1. chalcopyrite CuAlSe2: PBEsol theoretical max. energy gap near E_F 0.932 eV, theoretical E_gap (HOMO-LUMO) 0.932 eV [observed: band gap 2.65 eV (chalcopyrite, 110 K, direct)]
2. tetragonal LaCoIrGe2 in I-4m2, (100)-oriented surface, 4.1 Å film: r2SCAN+rVV10 surface formation energy 1.7 J m-2
3. hexagonal MoTe2 in P-6m2: rVV10 theoretical electronic band gap 0.7 eV [observed: MoTe2 (2H, P63/mmc): band gap 0.88 eV (300 K, infrared measurement at ambient conditions)]
4. orthorhombic Zn3V2O8 in Cmce: r2SCAN+D3(BJ)-ATM heat of formation -2.2 eV atom⁻¹
5. rhombohedral Ti6Al7 in R-3m, neutral missing Ti atom (16-fold site), 52-atom cell: r2SCAN density of states within about 0.4 eV of the Fermi energy 0.596 states/eV per atom
6. tetragonal ScHfPt6 in P4/mmm: r2SCAN density of states within about 0.4 eV of the Fermi energy 0.440 states/eV per atom
7. monoclinic InGa2P2Sb in Cm, (010)-oriented surface, 8.2 Å film: PBEsol+D3 (remark: doubtful: it includes the strain energy of another functional's geometry) surface formation energy 0.8 J m-2
8. monoclinic CaBiBS4 in C2/m: r2SCAN+D3(BJ) (remark: doubtful) direction-averaged hole mass m_h (harmonic mean) 0.633 m_0
9. tetragonal WGe2 in I4/mmm, Ag-for-Ge substitution, 1 in 18: PBEsol density of states within about 0.4 eV of the Fermi energy 0.337 states/eV per atom
10. Sr2Sn, (001) film, about 10 Å thick, with Ba for the outermost Sr: PBEsol E_vac − E_VBM 2.4 eV
11. NaLiH6Si4O12 in Cc: MACE-MPA-0 (machine-learned potential) atomic volume 11 Å^3/atom
12. rhombohedral Co4Pt2Cu in R-3m, (11-20)-oriented surface, 5.2 Å film: EAM (force field) surface formation energy 2.4 J m-2
13. tetragonal Ba2NiN2 in I4/mmm, (001)-oriented surface, 18.9 Å film: r2SCAN+rVV10 surface formation energy 0.7 J m-2
14. V5Ni in Cmmm: PBEsol heat of formation -0.1 eV atom⁻¹
15. Sn3SiO8 in Immm: PBEsol theoretical max. energy gap near E_F 1.431 eV, theoretical E_gap (HOMO-LUMO) 1.431 eV
16. rhombohedral In2O3, Li-for-In substitution, 1 in 12: PBEsol total spin moment per cell 2 Bohr magnetons, highest spin moment of any atom 0.319 Bohr magnetons
17. Cs2Ge3Te5 in C2/m, Ba substituting for Cs, 1 in 6: AM05 (remark: doubtful: it includes the strain energy of another functional's geometry) ΔE_sub -1.0 eV
18. HgZn4S2Te3 in R3m, neutral S vacancy (site 2 of 2), 40-atom cell, from the pure elements: r2SCAN defect formation energy 3.9 eV
19. orthorhombic YbBr2 in Pnnm, (010)-oriented surface, 16.9 Å film: TASK (remark: 4f levels left out) theoretical E_g (direct) 6.835 eV
20. ScZrNi2 in Fm-3m, (110) surface, 6.7 Å film: SevenNet-l3i5 (machine-learned potential) surface formation energy 1.1 J m-2
21. tetragonal YCoSi in P4/nmm: PET-OMat-S (machine-learned potential) atomic volume 17 Å^3/atom
22. Pd2Zn5, (100) film, about 13 Å thick, with Li for the outermost Zn: PBEsol mean distance to the closest neighbouring atom 2.565 Å, height difference Δz between the highest and lowest atoms 12.55 Å, substituent–host NN distance in the slab 2.586 Å
23. V7Al in Cmmm, neutral Al vacancy, 32-atom cell: r2SCAN max. displacement of host atoms 0.230 Å
24. SrMnZrN3, (110) film, about 9 Å thick (on the ordered crystal's own axes), with Pb for the outermost Sr: HSE06 (remark: doubtful) E_vac − E_VBM 3.4 eV